{"compound": "B1 HfN", "system": "+5.4% shear strain between [110] and [001]", "method": "optB86b-vdW", "density of states within about 0.2 eV of the Fermi level [states/eV per atom]": 0.293, "mean Fermi velocity [10⁵ m/s]": 10.84, "Drude plasma energy (mean over directions) [eV]": 9.077, "resistivity times mean free path, ρλ (mean over directions) [10⁻¹⁶ Ω m²]": 6.816, "shear stress [GPa]": 6.114, "experimental value": "HfN (Fm-3m): plasma energy = 8.01 eV (film, 295 K, Drude-Lorentz fit to published optical spectra)"}
{"compound": "zircon-type BiVO4", "system": "+0.8% uniaxial strain along [100]", "method": "PBEsol", "lowest optical phonon at the zone centre (negative if imaginary) [cm⁻¹]": 70.59}
{"compound": "V2NiPd5", "space_group": "I4/mmm", "method": "PBEsol", "density of states within about 0.2 eV of the Fermi level [states/eV per atom]": 1.155, "spin polarisation near the Fermi level [%]": 92.50, "largest spin moment on one atom [μB]": 1.293}
{"compound": "Al4S4TeSe", "space_group": "Cm", "method": "HSE06+D3(BJ)", "formation energy [eV per atom]": -1.1}